DFT results

trigonal KLiZnO2 (P3m1) was studied in MACE-MPA-0 (machine-learned potential), where its formation energy per atom equals -1.59 eV/atom.
orthorhombic PdSe2 (Pbca) (under uniaxial strain of +1% in the [100] direction) was studied in PBEsol, where its largest Pd–ligand distance in the first coordination shell equals 2.591 angstrom and its average Poisson strain equals -0.439 %.
orthorhombic WAu (Cmme) was studied in r2SCAN+SOC, where its computed VBM–CBM gap equals 0.00 eV.
Within PET-OMAD-S (machine-learned potential), tetragonal InP (P42/mnm) is found to have a mean atomic volume of 26.8 Å3/atom. Experiment gives InP (F-43m) a volume of 25.03 Å³/atom (diffraction).
trigonal BaMoAsO6 (P312) was studied in PBEsol (remark: doubtful), where its lowest ω_opt(Γ) (< 0 if imaginary) equals 85.68 1/cm.
Within HSE06, monoclinic MgFe2O3 (C2/m) (at 1.5 GPa) (remark: not the ground state; doubtful) is found to have a highest Γ-point phonon frequency of the simulation cell of 620.7 1/cm and a largest on-site spin moment of 3.565 μB.
Within r²SCAN, tetragonal TiLi (P4/nmm) (remark: doubtful) is found to have an electronic DOS in a window of about ±0.2 eV centered on the Fermi energy of 0.807 states/eV per atom and an avg. Fermi velocity vF of 2.817 10⁵ m/s.
Within PBEsol, hexagonal CsAcO2 (P63/mmc) is found to have a lowest ω_opt(Γ) (< 0 if imaginary) of 26.67 1/cm, a one-third of the trace of the high-frequency dielectric tensor of 4.087 and a static refractive index n(0) averaged over directions of 2.022.
HfPb2 (P21/m) was studied in PBEsol, where its mean atomic volume equals 24.4 Å3/atom.
rhombohedral CaMnF6 (R-3) was studied in LDA, where its magnetization M equals 0.38 μB/atom.
Within LDA, orthorhombic MgPbAsP (I212121) is found to have a mean atomic volume of 26.5 Å3/atom.
Within HSE06, Mg2PtZn (P4/mmm) (remark: without LO-TO splitting) is found to have a highest optical phonon frequency at Γ of 320 1/cm.
rhombohedral CdIn2GeO6 (R3) was studied in rMS-RPBEl, where its mean atomic volume equals 12.4 Å3/atom.
tetragonal Al3BN2P2 (P-4m2) was studied in AM05, where its formation energy per atom equals -0.71 eV/atom.
Ca2CuIn (P4/mmm) (on the lattice of Ca2AgIn) was studied in rev-vdW-DF2 (remark: doubtful), where its avg. Fermi velocity vF equals 4.750 10⁵ m/s.
Within HSE06, rhombohedral NaNbSe3 (R-3) is found to have a lowest ω_opt(Γ) (< 0 if imaginary) of 35.56 1/cm.
Within optB86b-vdW, tetragonal Pt4CuAl3 (P4/mmm) is found to have an electronic DOS in a window of about ±0.2 eV centered on the Fermi energy of 0.265 states/eV per atom.
V2Te (I4/mmm) was studied in MS2, where its electronic DOS in a window of about ±0.2 eV centered on the Fermi energy equals 1.145 states/eV per atom and its avg. Fermi velocity vF equals 2.926 10⁵ m/s.
Within r2SCAN+rVV10, trigonal SnBi4S7 (P-3m1) (under uniaxial strain of -2.4% in the [11-20] direction) is found to have a mean atomic volume of 25.6 Å3/atom.
orthorhombic BaCaCu4In2 (Pmm2) was studied in SevenNet-l3i5 (machine-learned potential), where its modulus of rigidity (Hill average) equals 10.80 GPa, its Hill-averaged Young's modulus equals 29.89 GPa, its highest Γ-point phonon frequency of the simulation cell equals 179.1 1/cm, its ΔE_mix vs. Pmma CaCu2In and Pmma BaCu2In equals 23.42 meV atom⁻¹, its VRH Poisson's ratio equals 0.384 and its longitudinal acoustic velocity (polycrystalline average) equals 3.022 km s⁻¹.
rhombohedral TlAu2Sb (R-3m) was studied in BEEF-vdW, where its electronic DOS in a window of about ±0.2 eV centered on the Fermi energy equals 0.484 states/eV per atom and its avg. Fermi velocity vF equals 8.358 10⁵ m/s.
tetragonal TiCuAl2 (P4/mmm) (in the unit cell of ScCuAl2) was studied in revTPSS, where its electronic DOS in a window of about ±0.2 eV centered on the Fermi energy equals 0.524 states/eV per atom and its avg. Fermi velocity vF equals 4.293 10⁵ m/s.
Within LDA, CoNiGeSi3 (R3m) (+1.6% uniaxial strain along [0001], other dimensions held) is found to have an electronic DOS in a window of about ±0.2 eV centered on the Fermi energy of 0.192 states/eV per atom.
Within r²SCAN, orthorhombic Ba2TaVN6 (Amm2) is found to have a mean nearest-neighbour (NN) distance of tantalum for a coordination number of 4 of 1.922 angstrom.
Within revPBE0, tetragonal InAlN2 (I-42d) is found to have a computed VBM–CBM gap of 3.24 eV. As measured, Al0.5In0.5N (alloy, wurtzite, P63mc) has an optical gap of 2.56 eV (film, sputtered on sapphire, degenerate n-type 10^20-10^21 cm-3, Burstein-Moss shifted).
trigonal Ba2ZnH6 (P-3m1) was studied in HSE06, where its computed VBM–CBM gap equals 2.49 eV.
Within PBEsol, InSbSe2 (R-3m) is found to have a formation energy per atom of -0.30 eV/atom.
Within r²SCAN, tetragonal AgCu8 (I4/mmm) is found to have a ρ of 9.392 g/cm^3, a nearest-neighbor distance averaged over all atoms of 2.503 angstrom, a unit-cell parameter a of 7.747 angstrom, a cell length c of 3.631 angstrom and an average distance from the Ag site to its 12 nearest neighbors of 2.625 angstrom.
cubic Ba2IrZnO6 (Fm-3m) (biaxial ε∥ = -1%, (001) plane) was studied in LDA (remark: not the ground state), where its magnetization M equals 0.18 μB/atom.
Within LDA, rhombohedral AuGaS2 (R-3m) is found to have a hole effective mass mh* harmonically averaged over directions of 0.520 m_e, a modulus of rigidity (Hill average) of 23.77 GPa, a Hill-averaged Young's modulus of 65.55 GPa, a C11 of 109.7 GPa and a C12 of 46.67 GPa.
cubic Ir2SnPb3 (Pn-3m) (+3% [001]/[110] shear strain) was studied in HSE06, where its strain-induced change in total energy equals 0.132 meV atom⁻¹ and its τ equals 0.524 GPa.
Na2Al2S3Te (C2) was studied in r2SCAN+D3(BJ) (remark: doubtful: it includes the strain energy of another functional's geometry), where its formation energy per atom equals -1.31 eV/atom.